Computed values

Ag3Fe3Ga2Se8 (P-4, #81) | DFT-r2SCAN | maximum local magnetic moment: 3.43 μ_B | magnetization: 0.00 T | modulus of the electron spin polarization P(EF): 0.00 % | FM stabilisation energy against the most favourable competing order: -99 meV per magnetic atom
Ni7FeO8 (I4/mmm, #139) | r2SCAN+U | maximum local magnetic moment: 3.40 μ_B | magnetization: 0.16 T
Ca2Fe2O5 (Pbam, #55) | r2SCAN+U | maximum local magnetic moment: 3.73 μ_B | magnetization: 0.00 T | FM stabilisation energy against the most favourable competing order: -291 meV per magnetic atom; vs expt.: Ca2Fe2O5 (Pnma): ordered moment 4.5 μB (for Fe, 4.2 K)
BeAlVO4 (P4_122, #91) | DFT-r2SCAN | maximum local magnetic moment: 1.48 μ_B | magnetization: 0.00 T | FM stabilisation energy against the most favourable competing order: -3 meV per magnetic atom
NiAs2O6 (P-31m) | DFT-HSE06 | maximum local magnetic moment: 1.77 μ_B | magnetization: 0.00 T | FM stabilisation energy against the most favourable competing order: -6 meV per magnetic atom; vs expt.: ordered moment 2.11 μB (for Ni)
Tm6Ni13Zn3 (R-3m, #166) | DFT-r2SCAN (remark: 4f moments left out; the magnetic order is undecided) | maximum local magnetic moment: 0.41 μ_B | magnetization: 0.03 T | modulus of the electron spin polarization P(EF): 16 % | FM stabilisation energy against the most favourable competing order: 0.0 meV per magnetic atom
GdCu11AlNb3O16 (P1, #1) | DFT-r2SCAN (remark: the magnetic order is undecided) | maximum local magnetic moment: 6.85 μ_B | magnetization: 0.20 T
Ni6Ga2O9 (P-31m, #162) | r2SCAN+U | maximum local magnetic moment: 1.65 μ_B | magnetization: 0.00 T | FM stabilisation energy against the most favourable competing order: -59.1 meV per magnetic atom
Gd2B5 (P2_1/c, #14) | DFT-r2SCAN | maximum local magnetic moment: 7.03 μ_B | magnetization: 0.00 T | modulus of the electron spin polarization P(EF): 0.00 % | FM stabilisation energy against the most favourable competing order: -10 meV per magnetic atom
Fe3NiAl4 (P4/mmm, #123) | DFT-r2SCAN | maximum local magnetic moment: 2.38 μ_B | magnetization: 0.00 T | modulus of the electron spin polarization P(EF): 0.00 %
Cs2Cu3O4 (C2/m, #12) | r2SCAN+U+rVV10 (remark: the magnetic order is undecided) | maximum local magnetic moment: 0.63 μ_B | magnetization: 0.07 T | modulus of the electron spin polarization P(EF): 55 %
Ti2Fe4BeAl (P4/mmm, #123) | DFT-r2SCAN | maximum local magnetic moment: 2.15 μ_B | magnetization: 0.68 T | modulus of the electron spin polarization P(EF): 20 %
Nd3MnSi5 (P-62m, #189) | DFT-r2SCAN (remark: 4f moments left out) | maximum local magnetic moment: 3.18 μ_B | magnetization: 0.19 T | modulus of the electron spin polarization P(EF): 9 % | FM stabilisation energy against the most favourable competing order: 4 meV per magnetic atom
CrPdP (P-62m, #189) | DFT-PBEsol | maximum local magnetic moment: 2.80 μ_B | magnetization: 0.86 T | modulus of the electron spin polarization P(EF): 51 % | FM stabilisation energy against the most favourable competing order: 50 meV per magnetic atom
Mn3CoSi4 (R3) | DFT-r2SCAN | maximum local magnetic moment: 2.10 μ_B | magnetization: 0.79 T | modulus of the electron spin polarization P(EF): 58 % | FM stabilisation energy against the most favourable competing order: 34 meV per magnetic atom
KTl3Cr2V2F12 (P-4m2, #115) | DFT-r2SCAN | maximum local magnetic moment: 3.06 μ_B | magnetization: 0.00 T | FM stabilisation energy against the most favourable competing order: -30 meV per magnetic atom
La7AgCu16O32 (P2) | r2SCAN+U (remark: the magnetic order is undecided) | maximum local magnetic moment: 0.61 μ_B | magnetization: 0.10 T | modulus of the electron spin polarization P(EF): 100 % | FM stabilisation energy against the most favourable competing order: 4 meV per magnetic atom
NiIr3 (P63/mmc) | DFT-r2SCAN | maximum local magnetic moment: 0.97 μ_B | magnetization: 0.57 T | modulus of the electron spin polarization P(EF): 27 % | FM stabilisation energy against the most favourable competing order: 34 meV per magnetic atom
KTi4GeO2Te2 (P4mm, #99) | DFT-r2SCAN | maximum local magnetic moment: 0.63 μ_B | magnetization: 0.04 T | modulus of the electron spin polarization P(EF): 19 % | FM stabilisation energy against the most favourable competing order: -35 meV per magnetic atom
Bi6Cu5O12 (P-1) | DFT-PBEsol | maximum local magnetic moment: 0.54 μ_B | magnetization: 0.00 T | FM stabilisation energy against the most favourable competing order: -4 meV per magnetic atom
Mg7Hg7ZnTcSe8S8 (Pm, #6) | r2SCAN+rVV10 | maximum local magnetic moment: 0.55 μ_B | magnetization: 0.00 T | modulus of the electron spin polarization P(EF): 0.00 % | FM stabilisation energy against the most favourable competing order: -13.5 meV per magnetic atom
Gd7Cu16ZnO32 (P1, #1) | r2SCAN+U (remark: the magnetic order is undecided) | maximum local magnetic moment: 6.89 μ_B | magnetization: 0.15 T | FM stabilisation energy against the most favourable competing order: -1 meV per magnetic atom
Lu4Ta11ReO36 (P1) | r2SCANh (remark: the magnetic order is undecided) | maximum local magnetic moment: 0.77 μ_B | magnetization: 0.04 T
LaInSe (P4/nmm, #129) | r2SCAN+rVV10 | maximum local magnetic moment: 0.13 μ_B | magnetization: 0.00 T | modulus of the electron spin polarization P(EF): 0.00 %